| formula | symmetry | case | method | average volume per atom [Å³ per atom] | measured |
|---|---|---|---|---|---|
| CCTO (calcium copper titanium oxide) | - | - | r²SCAN | 10.1 | volume = 10.01 Å³/atom (diffraction) |
| calcite-type scandium orthoborate | - | - | r2SCAN+rVV10 | 9.9 | volume = 9.93 Å³/atom (diffraction) |
| Ti3B3N | Cmcm | - | HSE | 9.3 | - |
| ScPd2B | P6222 | - | r²SCAN | 14.9 | - |
| monoclinic AgCdGaTe3 | Cc, No. 9 | - | r2SCAN+rVV10 | 31.7 | - |
| rhombohedral Co10Ge3O16 | R-3m, No. 166 | - | HSE | 10.2 | volume = 10.18 Å³/atom (295 K, diffraction) |
| double perovskite Tb2NiMnO6 | - | - | r2SCAN+U | 10.9 | - |
| Sc4Ru7Ge6 | Im-3m | - | r²SCAN | 15.7 | - |
| tetragonal NaGaSn2N4 | I-42m, No. 121 | - | r²SCAN | 14.1 | - |
| FeSi | P6/mmm | - | r²SCAN | 12.9 | - |
| Ti3PbC | Cmcm | - | r²SCAN | 16.0 | - |
| Fe2GaO2(BO3) | Pbam | - | r2SCAN+U | 9.9 | - |
| hexagonal Al3BC3 | P63/mmc, No. 194 | - | r²SCAN | 11.4 | - |
| rhombohedral germanium(II) telluride | - | - | rev-vdW-DF2 | 27.6 | GeTe (Fm-3m): volume = 27.16 Å³/atom (diffraction) |
| rhombohedral Mg2Cr3TiS8 | R-3m, No. 166 | - | r²SCAN | 19.2 | - |
| Cu2VO5 | Pnnm | - | HSE | 13.4 | - |
| Y3Ni4As4 | Immm | - | r²SCAN | 16.5 | - |
| A-site-ordered perovskite YCu3Mn4O12 | Im-3, No. 204 | - | r2SCAN+U | 9.6 | volume = 9.63 Å³/atom (diffraction) |
| orthorhombic BaMgF4 (barium magnesium tetrafluoride) | Cmc21, No. 36 | - | r²SCAN | 14.5 | volume = 14.44 Å³/atom (100 K, diffraction) |
| rhombohedral K3Au3As2 | R-3m, No. 166 | - | r2SCAN+rVV10 | 26.7 | - |
| tetragonal Th2Cu2Sn | P4/mbm, No. 127 | - | r2SCAN+rVV10 | 22.4 | - |
| monoclinic Mn3Al4Si2 | C2, No. 5 | - | r²SCAN | 12.9 | - |
| monoclinic TlCo3O6 | C2/m, No. 12 | - | r2SCAN+U | 11.1 | - |
| LiAlGeSe4 | I-4 | - | r2SCAN+rVV10 | 24.3 | - |
| cubic ordered V3Sn0.5Si0.5 | Pm-3, No. 200 | - | r²SCAN | 13.9 | - |
| cubic MnSc2O4 | Fd-3m, No. 227 | - | r2SCAN+U | 12.3 | - |
| cubic Ni2Zn3Si | Fd-3m, No. 227 | - | r²SCAN | 12.4 | - |
| cubic Fe2BeSi | Fm-3m, No. 225 | no spin | r²SCAN | 9.5 | - |
| Sr3Sc2O6 | R-3c | - | r²SCAN | 14.2 | - |
| CaPbZr2O6 | Pmc21 | - | r2SCANh | 13.5 | - |
| tetragonal ordered HgGe0.5Si0.5As2 | I-4, No. 82 | - | r2SCAN+rVV10 | 24.4 | - |
| triclinic Li7W5O16 | P1, No. 1 | - | r2SCAN+U | 10.5 | - |